Computed values

WC gives trigonal In2VZr3C2 (P3m1, trigonal) a DOS near EF (about ±0.2 eV) of 0.395 states/eV per atom.
HSE predicts that tetragonal MgCu2Sr2O2Se2 (I4/mmm, tetragonal) has a theoretical band gap of 2.4 eV.
GGA-PBEsol gives tetragonal Pt2Fe4NbTa (P4/mmm, tetragonal) (ferromagnetic) a net magnetization of 0.7 μB per atom.
WC predicts that body-centered cubic Pb has a volume of 30 Å^3/atom. Experimentally, Pb (Fm-3m) has a volume of 30.33 Å³/atom (diffraction).
GGA-PBEsol gives LiCoO2 (P63/mmc) a theoretical band gap of 0.8 eV.
OFR2 gives cubic SbS (F-43m, cubic) a DOS near EF (about ±0.2 eV) of 0.732 states/eV per atom and an average Fermi velocity of 6.054 10⁵ m/s.
r2SCAN+rVV10 gives triclinic C10H8Br2F2N2Ni (P-1, triclinic) (under 0.5 GPa) a lattice parameter along the a axis of 6.784 Å, a lattice parameter b of 6.996 Å, a lattice parameter c of 7.257 Å, a density ρ of 2.439 g/cm^3, a nearest-neighbor distance averaged over all atoms of 1.274 Å and a mean distance d_avg of the 2 nearest atoms from the Ni site of 1.875 Å.
r²SCAN predicts that orthorhombic AgCu3Zr2Ge4 (C222, orthorhombic) has a DOS near EF (about ±0.2 eV) of 0.324 states/eV per atom.
GGA-PBEsol predicts that cubic ZnRu2Mo (Fm-3m, cubic) has a DOS near EF (about ±0.2 eV) of 0.258 states/eV per atom, an average Fermi velocity of 4.765 10⁵ m/s, a VRH shear modulus G of 101.4 GPa, a Young's modulus (Voigt–Reuss–Hill average) of 270.2 GPa, an elastic modulus C11 of 375.7 GPa and an elastic modulus C12 of 216.8 GPa.
B1WC predicts that orthorhombic Ag2SbInSe4 (Ama2, orthorhombic) has a theoretical band gap of 0.7 eV.
HSE12s gives ScLiAlSn (Pmmm) (on the lattice of ScAgAlSn) an isotropic aggregate VS of 3.426 km/s and a Debye temperature (elastic) of 416.2 K.
r2SCAN+D3(BJ) predicts that cubic Ne (Fm-3m, cubic) (under 4.5 GPa) (remark: doubtful: two programs disagree under rVV10) has a volume of 12 Å^3/atom.
r²SCAN gives monoclinic InSc4YN6 (P2/m, monoclinic) a harmonic average of the effective mass of holes over crystal directions of 0.462 mₑ.
PET-OMat-S (machine-learned potential) predicts that tetragonal Ni2RuW5 (P-4m2, tetragonal) has a lowest q = 0 optical phonon frequency ν_opt (minus sign if imaginary) of 80.66 cm^-1.
r²SCAN gives hexagonal WAs (P63/mmc, hexagonal) a volume of 16 Å^3/atom.
r2SCAN+rVV10 predicts that monoclinic Sb4Se4TeS (C2/m, monoclinic) has a formation energy from the elements of -0.2 eV per atom.